DFT-PBEsol predicts that C15 yttrium dialuminide has a room-temperature resistivity of 34.7 μΩ cm.
DFT-r2SCAN gives CrB-type calcium monosilicide a room-temperature resistivity of 36.9 μΩ cm. In the lab, it shows a resistivity of 61.8 μΩ cm (CrB type, 300 K, four-point van der Pauw).
DFT-r2SCAN predicts that LiSb (P4/mmm) has a room-temperature resistivity of 14.8 μΩ cm.
DFT-PBEsol gives ullmannite-type PdSbS a room-temperature resistivity of 53.5 μΩ cm.